* Li2SrTa2O7 in I4/mmm: GGA-PBEsol directionally averaged hole effective mass (harmonic mean) 1.494 m_e
* Co8Si3Ge in Pm, -3% uniaxial strain along [010], other dimensions held: MACE-MPA-0 (machine-learned potential) strain-induced change in total energy 11.50 meV atom⁻¹, applied uniaxial stress (σ > 0 for tension) -11.66 GPa
* BaSnN3 in Pm-3m, at 1.5 GPa: GGA-PBE (remark: without LO-TO splitting) maximum zone-center phonon frequency (no LO-TO splitting) 624 cm^-1
* GaAl3N4 in Pm, +2.25% biaxial strain in the (001) plane, other dimensions held: HSE06@PBE computed minimum direct energy gap 4.474 eV [expt.: GaAl3N4 (alloy, P63mc): band gap = 5.2 eV (film, doped, 295 K, photoluminescence)]
* GeSSe in P3m1, No. 156, (0001) plane strained biaxially by -2.4%, remaining dimensions unchanged: SevenNet-l3i5+D3(BJ) (machine-learned potential) (remark: without LO-TO splitting) maximum zone-center phonon frequency (no LO-TO splitting) 340 cm^-1
* carrollite (CuCo2S4), (001) plane strained biaxially by +1.6%, remaining dimensions unchanged: GGA-PBE avg. NN distance rNN 2.271 Å, shortest S–neighbor distance in the first coordination shell 2.266 Å, first-shell S bond distance (max.) 2.300 Å
* MnFePt6 in P4/mmm, No. 123: DFT-LDA net spin moment 1.08 Bohr magnetons per atom
* TiAl in P-6m2, No. 187: GGA-PBE (remark: without LO-TO splitting) maximum zone-center phonon frequency (no LO-TO splitting) 336 cm^-1